crystal; functional; near-Fermi-level density of states (DOS, window half-width ≈ 0.4 eV) [states/eV per atom]; directionally averaged bare plasma frequency [eV]; ρ × λ (directional average) [10⁻¹⁶ Ω m²]; measured
bcc In; DFT (PBE); 0.496; 9.893; 7.516; In (I4/mmm): plasma energy = 10.9 eV (unrestricted Drude plus two-Lorentz fit)